## Hf24C8P8H (Pmm2), treated as non-magnetic
r2SCAN meta-GGA results
E_form: -1.12 eV/atom

## Ag3KSe4Ti (P-43m)
r2SCAN+rVV10 results
E_form: -0.75 eV/atom

## Ag2CdSiTe4 (I-42m), treated as non-magnetic
r2SCAN+rVV10 results
E_form: -0.18 eV/atom

## GeO3Zn (Pnma)
r2SCAN meta-GGA results
E_form: -1.67 eV/atom

## In2Te (P-3m1)
r2SCAN+rVV10 results
E_form: -0.27 eV/atom
lab value: In2Te (phase not stated): formation enthalpy = -19.1 kcal/mol (298 K)

## L-FMg2N
HSE06 hybrid DFT results
E_form: -1.87 eV/atom

## C5Hf4Nb (R-3m)
DFT (PBEsol) results
E_form: -0.93 eV/atom

## KNbS2 (P63/mmc)
r2SCANh results
E_form: -1.42 eV/atom

## CdO6Pb2Te (C2/c)
HSE06 hybrid DFT results
E_form: -1.08 eV/atom

## In3O2Ti9 (P-3m1), treated as non-magnetic
r2SCAN meta-GGA results
E_form: -0.95 eV/atom

## Tb2Pd3Al9 (Cmcm)
r2SCAN meta-GGA results
E_form: -0.73 eV/atom

## Ge2O7Y2 (P2_1/m)
r2SCAN meta-GGA results
E_form: -2.81 eV/atom

## AgCa2Pt2 (Immm)
r2SCAN meta-GGA results
E_form: -0.82 eV/atom

## Ni7PdSi8 (P-1)
DFT (PBEsol) results
E_form: -0.58 eV/atom

## GeSc (Cmcm)
r2SCAN+rVV10 results
E_form: -0.92 eV/atom

## Sr24W7SeO48 (P-1)
r2SCANh results
E_form: -2.89 eV/atom

## LaMgO6SbSr (Pc)
r2SCAN meta-GGA results
E_form: -2.86 eV/atom

## N2OZr2 (C2/m)
r2SCAN meta-GGA results
E_form: -2.35 eV/atom

## PbSb2O6 (Pnma), no spin
r2SCAN meta-GGA results
E_form: -1.51 eV/atom

## BCLi (P6_3/mmc)
HSE06 hybrid DFT results
E_form: -0.41 eV/atom

## Cs2Ge3O9Zr (P6_3/m)
r2SCAN meta-GGA results
E_form: -2.33 eV/atom

## ordered Cd0.2Zn0.8S (P3m1)
r2SCAN+rVV10 results
E_form: -0.91 eV/atom

## O4PbSr2 (Pbam)
HSE06 hybrid DFT results
E_form: -2.05 eV/atom
lab value: formation enthalpy = -1565 kJ/mol (powder, 298.15 K, isoperibol solution calorimetry in 6M HCl)

## GeMgPt2 (Cmcm)
r2SCAN meta-GGA results
E_form: -0.67 eV/atom